Computed values

formula; symmetry; case; method; remark; result; measured
Eu2NiGa10; I4/mmm; -; PBE+U; -; "a 4.356 angstrom; c-axis lattice parameter 27.00 angstrom"; -
C54 titanium digermanide; No. 70; -; DFT-LDA; -; electronic density of states near the Fermi level (within about 0.2 eV) 0.358 states/eV per atom; -
Fe2HgZn4; No. 10; -; GGA-PBE; -; formation enthalpy 0.14 eV per atom; -
GaAl11; Amm2; -; GGA-PBEsol; -; "a 9.373 angstrom; length of lattice vector b 2.849 angstrom; c-axis lattice parameter 14.66 angstrom; density 3.108 g cm⁻³; mean nearest-neighbor separation 2.824 angstrom; d_min(Al–first shell) 2.815 angstrom"; -
Y2InSn5; I4/mmm; -; GGA-PBEsol; -; electronic density of states near the Fermi level (within about 0.2 eV) 0.505 states/eV per atom; -
α-quartz germanium(IV) oxide; -; biaxial ε∥ = -1.2%, (0001) plane; DFT-LDA; -; "strain energy per atom 1.099 meV/atom; average in-plane stress (tensile positive) -0.903 GPa"; -
cobaltous chromate; No. 63; biaxial ε∥ = +1.6%, (010) plane; MACE-MPA-0 (machine-learned potential); -; "strain energy per atom 2.733 meV/atom; average in-plane stress (tensile positive) 2.050 GPa"; -
LiTlSn2As4; No. 82; at p = 3 GPa; PET-MAD-S 1.6+D3(BJ) (machine-learned potential); -; volume per atom 25.7 Å^3/atom; -
ZrTiN2; No. 166; +2% equibiaxial strain in (0001), other strain components zero; GGA-PBEsol; -; electronic density of states near the Fermi level (within about 0.2 eV) 0.392 states/eV per atom; -
rhombohedral Ba2BiTaO6; -; -; HSE06@PBE; -; computed bandgap 3.68 eV; Ba2BiTaO6 (R-3): band gap = 3.2 eV (film, 40 nm, optical absorption)
α-CsCl; Pm-3m; +0.75% biaxial strain in the (111) plane; GGA-PBEsol; -; εs 8.6; unstrained CsCl (Pm-3m): static permittivity = 7.2 (infrared reflectivity oscillator fit)
ZrMoS4; -; sheet; GGA-PBEsol; -; E_vac − EF 6.16 eV; -
K2PtC2; No. 164; -; GGA-PBE; -; formation enthalpy -0.16 eV per atom; -
LiAuS2; Pnnm; -; mBJ; doubtful; directionally averaged hole effective mass (harmonic mean) 1.790 m_0; -
K2Pd3Se4; Fddd; -; AM05; doubtful: it includes the strain energy of another functional's geometry; formation enthalpy -0.71 eV per atom; -
B1 scandium monoantimonide; -; -; PET-OMAD-S (machine-learned potential); -; volume per atom 24.4 Å^3/atom; volume = 24.87 Å³/atom (diffraction)
YAl2BN4; P3m1; -; GGA-PBE; -; me* 0.37 m_0; -
Cu3Al; No. 123; [001] axis strained uniaxially by -1.5%; GGA-PBE; -; "electronic density of states near the Fermi level (within about 0.2 eV) 0.309 states/eV per atom; ⟨vF⟩ 10.20 10⁵ m/s"; -
Ge3Si; No. 12; biaxial ε∥ = -0.8%, (100) plane; Tersoff (force field); -; lowest zone-center optical phonon frequency (negative if imaginary) 162.9 cm-1; -
B1 common salt; -; -; HSE06@PBE; -; computed bandgap 6.50 eV; band gap = 8.5 eV (rock-salt, approximate)
Hg3Sb; No. 47; -; PET-OMat-S (machine-learned potential); without LO-TO splitting; top zone-centre optical mode 97 cm-1; -
Sr2HfTiO6; No. 38; -; GGA-PBE; doubtful: it includes the strain energy of another functional's geometry; formation enthalpy -3.25 eV per atom; -
TiNbO4; Cmmm; +2% uniaxial strain along [001]; GGA-PBEsol; -; electronic density of states near the Fermi level (within about 0.2 eV) 0.635 states/eV per atom; -
KAuS5; No. 72; -; HSE06@PBE; -; computed bandgap 2.58 eV; -
brookite TiO2; Pbca; -; GFN1-xTB (tight binding); -; volume per atom 9.6 Å^3/atom; volume = 10.72 Å³/atom (diffraction)
In2GaAlP4; No. 160; [11-20] axis strained uniaxially by -2.4%; GGA-PBE; -; average lateral strain 0.589 %; -
AlBN2; -; sheet; HSE06@PBE; -; E_vac − E_CBM 1.68 eV; -
Co2ZrSnH6; Amm2; spins ferromagnetic; GGA-PBE; -; "a 4.566 angstrom; length of lattice vector b 3.434 angstrom; c-axis lattice parameter 11.26 angstrom; density 6.279 g cm⁻³; mean nearest-neighbor separation 1.737 angstrom"; -
Cs2NiF6; Fm-3m; -; GGA-PBEsol; -; computed smallest direct gap 1.677 eV; -
VPtS4; P2/m; -; r2SCAN meta-GGA; -; magnetic moment per atom 0.19 μB/atom; -
tungsten(IV) sulfide; -; sheet, biaxially strained in plane by +1%; GFN1-xTB (tight binding); -; computed bandgap 1.94 eV; -
Mn2SbP2; P63/mmc; -; rev-vdW-DF2; -; "electronic density of states near the Fermi level (within about 0.2 eV) 0.602 states/eV per atom; spin polarization around the Fermi energy -25.24 %; maximum local spin moment 2.105 Bohr magnetons"; -